Simulation summary

Q: What does HSEsol give for Y2GaAlO6 [P-6m2] (on the lattice of Sc2GaAlO6)?
A: The computed E_gap is 5.25 eV.

Q: What does HSE06 hybrid DFT give for Li3VO4 [Pmn21]?
A: The computed minimum direct energy gap is 5.666 eV.
When it is measured, the optical gap is 3.87 eV (single crystal, UV-visible transmission edge).

Task: estimate the DFT (PBE) result for Mo4Nb2N3 [C2/m].
Answer: mean Mo-site bond distance (CN = 3) 2.113 Å

Q: What does RPBE give for MnFePt2Ni4 [C2/m] (under uniaxial strain of +2.25% in the [001] direction)?
A: The magnetic moment is 1.23 μB per atom.